Simulation summary

PBEsol gives rock-salt rubidium bromide (space group Fm$\bar{3}$m) a calculated band gap E$_{g}$ of 4.25 eV. In the lab, RbBr (Fm-3m) shows a band gap of 7.4 eV (rocksalt). LDA gives Zn$_{3}$SeTe$_{2}$ (space group Imm2) an electron effective mass of 0.08 m_0. PET-OMat-S (machine-learned potential) gives Ti2IrCu (space group P4/mmm) a lowest q = 0 optical phonon frequency ν$_{opt}$ (minus sign if imaginary) of 98.94 cm⁻¹. HSE06 predicts that a nanosheet of indium(II) selenide has a calculated E$_{g}$ (direct) of 2.285 eV. PET-OMat-S (machine-learned potential) gives TiMoRe$_{2}$ (space group Fm$\bar{3}$m) (-2% biaxial strain in the (110) plane) (remark: without LO-TO splitting) a highest phonon wavenumber at q = 0 (without LO–TO splitting) of 298 cm⁻¹. LDA gives rock-salt YN (space group Fm-3m) a volume per atom of 14.0 Å³ per atom. Experiment gives it a volume of 14.65 Å³/atom (diffraction). PBE0@PBE gives MoTe$_{4}$Br (space group P$\bar{1}$) (at 4 GPa) a calculated E$_{g}$ (direct) of 1.634 eV. PBEsol predicts that C (space group Fd-3m) (+3.6% biaxial strain in the (001) plane) has a crystallographic density D$_{x}$ of 3.351 g/cm^3, a mean nearest-neighbor separation of 1.570 angstrom, a minimum distance from C to its nearest neighbors of 1.570 angstrom, a distance from C to its farthest first-shell neighbor of 1.570 angstrom and an out-of-plane strain ε$_{⊥}$ for the (001) orientation of -0.927 %. Experimentally, unstrained C (diamond, Fd-3m) has a density of 3.5 g/cm³ (300 K). PET-MAD-S 1.6 (machine-learned potential) gives Zr$_{2}$TiSnS$_{8}$ (space group C2/m) (remark: without LO-TO splitting) a highest phonon wavenumber at q = 0 (without LO–TO splitting) of 349 cm⁻¹. r2SCAN gives zinc-blende mercury(II) selenide (space group F$\bar{4}$3m) (-1.2% biaxial strain in the (111) plane) (remark: without LO-TO splitting) a highest phonon wavenumber at q = 0 (without LO–TO splitting) of 120 cm⁻¹. In the lab, unstrained HgSe (F-43m) shows a highest zone-centre phonon of 132 cm⁻¹ (far-infrared reflectivity). AM05 predicts that ordered KCl$_{0.5}$Br$_{0.5}$ (space group P4mm) has an electron effective mass of 0.37 m_0. PBE predicts that ordered Al$_{0.75}$Sc$_{0.125}$In$_{0.125}$N (space group R$\bar{3}$m) (+2% biaxial strain in the (0001) plane, other dimensions held) has a mean nearest-neighbor separation of 2.115 angstrom, a minimum distance from Al to its nearest neighbors of 2.077 angstrom and a distance from Al to its farthest first-shell neighbor of 2.112 angstrom. PBEsol predicts that γ′-Ni3Al (space group Pm-3m) has a volume per atom of 10.9 Å³ per atom. r2SCAN+D3(BJ)-ATM predicts that In$_{6}$PAs$_{5}$ (space group P3m1) (+2.4% biaxial strain in the (0001) plane) has a strain energy per atom of 11.90 meV/atom and an average in-plane normal stress (+ tensile, − compressive) of 2.739 GPa. PBE predicts that anatase HfO2 (space group I41/amd) (-3% biaxial strain in the (001) plane, other dimensions held) has a strain energy per atom of 40.23 meV/atom and an average in-plane normal stress (+ tensile, − compressive) of -15.90 GPa. PBE gives Sr$_{2}$HfFeO$_{6}$ (space group Fm$\bar{3}$m) (spins alternating (111) planes) a crystallographic density D$_{x}$ of 6.786 g/cm^3 and a mean nearest-neighbor separation of 2.091 angstrom. EAM (force field) predicts that Fe2PtPd (space group P4/mmm) has a bulk modulus of 190 GPa. PET-OMat-S (machine-learned potential) gives lanthanum pyrosilicate (space group P2$_{1}$/m) a volume per atom of 15.1 Å³ per atom. When La2Si2O7 (P-1) is measured, the volume is 13.17 Å³/atom (diffraction). PBE predicts that Ge$_{2}$Bi$_{2}$Te$_{5}$ (space group Cm) (+3% biaxial strain in the (010) plane) has a calculated band gap E$_{g}$ of 0.32 eV. PET-OMat-S+D3(BJ) (machine-learned potential) gives trigermanium tetranitride (space group P31c) (-1% uniaxial strain along [0001]) a strain energy per atom of 1.072 meV/atom and a longitudinal stress in uniaxial tension (+) or compression (−) of -2.709 GPa. PET-OMat-S (machine-learned potential) gives MnCo$_{2}$Ni (space group Pmma) a volume per atom of 11.0 Å³ per atom. SevenNet-l3i5 (machine-learned potential) predicts that Al2TaNbO8 (space group Cm) (+2.4% biaxial strain in the (010) plane) has a volume per atom of 12.5 Å³ per atom. r2SCAN gives BaCo$_{2}$AsPO$_{8}$ (space group R3) (remark: doubtful: the cell may not be fully relaxed) a volume per atom of 12.5 Å³ per atom. PBE predicts that MnFe2Pd3Ni6 (space group Pmm2) (+2.4% biaxial strain in the (001) plane) has a net magnetization of 1.21 μB per atom. r2SCAN gives Ti$_{3}$Mo$_{3}$Al$_{2}$C$_{4}$ (space group P3m1) (at 7.5 GPa) a volume per atom of 12.0 Å³ per atom. PBE+U predicts that RbCrTa$_{2}$O$_{7}$ (space group Pmc2$_{1}$) has a cell parameter a of 11.10 angstrom, a cell parameter along the b axis of 5.174 angstrom and a c-axis lattice parameter of 5.407 angstrom. LDA predicts that BaCaHfTiO6 (space group I-4) (at 7.5 GPa) has a cell parameter a of 5.472 angstrom, a c-axis lattice parameter of 7.968 angstrom, a crystallographic density D$_{x}$ of 6.957 g/cm^3, a mean nearest-neighbor separation of 2.062 angstrom, a minimum distance from Ti to its nearest neighbors of 1.930 angstrom and a distance from Ti to its farthest first-shell neighbor of 1.946 angstrom. RPBE gives SnSi2Ge3 (space group Imm2) a calculated E$_{g}$ (direct) of 0.349 eV. rigid-ion Morse (force field) predicts that BaCaTi2O6 (space group Imm2) (-2% uniaxial strain along [100]) (remark: doubtful) has a strain energy per atom of 3.987 meV/atom and a longitudinal stress in uniaxial tension (+) or compression (−) of -5.324 GPa. r2SCAN predicts that ordered Hf$_{0.5}$Ti$_{0.5}$Sn$_{0.5}$Si$_{0.5}$O$_{4}$ (space group I$\bar{4}$m2) (at 16 GPa) has a volume per atom of 10.7 Å³ per atom. r2SCANh gives VMnP$_{2}$S$_{6}$ (space group C2) a largest local magnetic moment (spin contribution) of 4.385 Bohr magnetons. PBE predicts that TiCoNiSi$_{6}$ (space group I4mm) has a volume per atom of 14.3 Å³ per atom.